DFT results

1. beta-indium monoselenide (P6<sub>3</sub>/mmc): LAK theoretical width of the largest electronic gap close to E<sub>F</sub> 1.183 eV, theoretical highest occupied to lowest unoccupied eigenvalue gap 1.183 eV [observed: band gap = 1.34 eV (as the energy of the lowest free exciton, at 17 K, by optical absorption, on a single crystal)]
2. NaLiNb2O6 (R3), neutral Na-on-Li antisite, 40-atom cell: DFT-r2SCAN average displacement of first-nearest-neighbor atoms away from the defect site 0.074 angstrom, largest atomic shift in the host crystal 0.126 angstrom
3. L12 TaCo<sub>3</sub>, Zr<sub>Ta</sub>, 1 in every 8 substituted: PET-OMAD-S (machine-learned potential) substitutional energy 0.35 eV
4. monoclinic CaMgH<sub>4</sub> (P2<sub>1</sub>/m), (100) surface, 11.5 Å slab: PBE+D4 ionization potential 5.81 eV
5. M'-YTaO4 (P2/c), (010) surface, 5.4 Å film: DFT-PBE ionization potential 7.72 eV
6. monoclinic Co<sub>5</sub>Pt (P2/m): DFT-PBEsol N(E) within ~0.2 eV of E<sub>F</sub> 1.064 states/eV per atom, spin polarisation near the Fermi level -67.84 %, highest spin moment of any atom 1.790 μ_B
7. monoclinic ZrMo<sub>3</sub>Te<sub>8</sub> (Pm), Br<sub>Te</sub> (site 3 of 8), 1 in every 16 substituted: DFT (LDA) (remark: doubtful: it includes the strain energy of another functional's geometry) substitutional energy -0.23 eV
8. monoclinic Mg<sub>4</sub>Se<sub>3</sub>Te (Cm), (010) surface, 10.8 Å slab: DFT-PBEsol average nearest-neighbor distance ⟨d<sub>NN</sub>⟩ 2.558 angstrom, extent of the slab's atomic coordinates along the surface normal 9.456 angstrom, minimum interatomic distance 2.484 angstrom